crystal, symmetry, case, functional, remark, result, experiment
orthorhombic perovskite BaTiO3, -, -, r2SCANh, without LO-TO splitting, highest zone-center phonon frequency 557 cm-1, highest zone-centre phonon = 532 cm⁻¹ (Raman scattering)
ScNb3O6, "P6_322, no. 182", "gap: own, wavelength: 1550, thickness: 500", r2SCAN with independent particles and r2SCANh's gap, -, spread of the onset of absorption between polarisations 0.62 eV; absorption coefficient at 1550 nm 0.00 per μm; limiting solar efficiency of a film 500 nm thick 24.3 %; electronic permittivity by independent particles 8.55, -
Li2ZnGeO4, "Pmn2_1, no. 31", -, PBEsol, -, bulk modulus 91 GPa, -
AgAuI2, Ibam, -, "HSEsol, of the electrons alone, at long wavelengths", -, birefringence 0.307; refractive index 2.105, -
Rb2BeSnTe4(0 1 3) slab, "Fddd, no. 70", -, r2SCAN+rVV10, -, surface energy 0.20 J/m2, -
SnW2O8, "P2/c, no. 13", -, Boltzmann equation in the hybrid HSE06, -, "share of the lattice thermal conductivity that is tunnelling between modes at 300 K by the Boltzmann equation in HSE06 3.59 %; ratio of the best direction's lattice thermal conductivity to the worst's at 300 K by the Boltzmann equation in HSE06 1.39; lattice thermal conductivity in its worst direction at 300 K by the Boltzmann equation in HSE06 7.66 W/(m K); mean width of the phonons, as a share of their frequency, at 300 K by the Boltzmann equation in HSE06 1.40 %; mean lattice thermal conductivity in HSE06 at 300 K 8.9 W/(m K)", -
SrFe4O7(11-20) slab, "P312, no. 149", -, r2SCAN, -, surface energy 0.98 J/m2, -
FeCoBe2, "I4/mmm, no. 139", -, "r2SCAN, from the optical spectrum", -, plasma energy of the free electrons 3.99 eV, -
GaN, "R3m, no. 160", -, r2SCAN, -, volume 11.4 Å³/atom, GaN (P63mc): volume = 11.52 Å³/atom (diffraction)
SrC6Cl, "P-3m1, no. 164", -, r2SCAN, -, formation energy -0.54 eV/atom, -
Ir2Te5, "P1, no. 1", "gap: HSE06, wavelength: 365, period: 100, width: 30, height: 150", "r2SCAN+rVV10, with independent particles", -, film's refractive index n at 365 nm 3.51; film's extinction coefficient k at 365 nm 2.86, -
nevskite (BiSe), P-3m1, (0001) surface, r2SCAN+rVV10, -, surface energy 0.15 J/m2, -
LiMg2Ga4, I4/mmm, -, r2SCAN, -, formation energy -0.12 eV/atom, -
ScHf4N4, I4/m, (110) surface, r2SCAN, -, surface energy 2.22 J/m2, -
ZnB2Se4, "I-4, no. 82", -, r2SCAN, -, density 5.11 g/cm³; energy above competing phases 55 meV/atom; cohesive energy 3.76 eV/atom, -
K4MgP14, "P-1, no. 2", -, r2SCAN, -, net magnetic moment 0.00 μB/atom, -
Ni2Be6Si, I41/amd, "(100) surface, no spin", r2SCAN, -, work function 4.32 eV, -
ilmenite-type MgSnO3, -, -, r2SCAN, -, bulk modulus 160 GPa, -
SeO2, "Ama2, no. 40", -, r2SCAN+rVV10, -, formation energy -0.75 eV/atom, SeO2 (P42/mbc): formation enthalpy = -225.35 kJ/mol (298 K)
LiLa2O3, "Immm, no. 71", -, r2SCAN, -, bulk modulus 127 GPa, -
AlRhO3, R-3, -, r2SCAN, -, density 6.14 g/cm³; energy above competing phases 103 meV/atom; cohesive energy 5.53 eV/atom, -
GeTeO5, "C2/c, no. 15", -, HSEsol, -, formation energy -1.25 eV/atom, -
Ho3Fe4Ge4, "Immm, no. 71", -, r2SCAN, 4f moments left out, net magnetic moment 0.00 μB/atom, -
SrIn2SbAs, P-3m1, -, HSE06+D3, -, volume 29.5 Å³/atom, -
LiPd2, R-3m, spin-orbit: if heavy, "phonons alone in r2SCAN, at 300 K", -, "phonon-limited resistivity at 300 K in r2SCAN, with any correction for spin-orbit coupling 5.34 μΩ cm; mean free path of electrons at 300 K in r2SCAN, with any correction for spin-orbit coupling 16.6 nm", -
C1b MgAgAs, -, -, r2SCAN, -, formation energy -0.26 eV/atom, -
AcCuO2, "R-3m, no. 166", -, r2SCAN+U, -, shear modulus 24 GPa; Young's modulus 67 GPa, -
K6MgBr8, "Fm-3m, no. 225", -, r2SCAN, -, density 2.70 g/cm³; energy above competing phases 11 meV/atom; cohesive energy 3.09 eV/atom, -
Hf6PtPb, "Pm-3, no. 200", -, r2SCAN, -, net magnetic moment 0.00 μB/atom, -
PF3·2HF, "P1, no. 1", -, r2SCAN+rVV10, -, formation energy -2.08 eV/atom, -
Na2ZnPbSn4, Cc, -, r2SCAN's bands fitted to HSE06's (with spin-orbit coupling), -, "band gap of the bands used, in HSE06 with spin-orbit coupling 0.32 eV", -
As, "Cmce, no. 64", -, r2SCAN, -, electron-phonon coupling λ with 0.05 electrons per atom in r2SCAN 0.55; logarithmic mean energy of the phonons that couple with 0.05 electrons per atom in r2SCAN 12.8 meV; superconducting temperature by anisotropic theory with 0.05 electrons per atom in r2SCAN 2.5 K; superconducting temperature with 0.05 electrons per atom in r2SCAN 2.3 K, -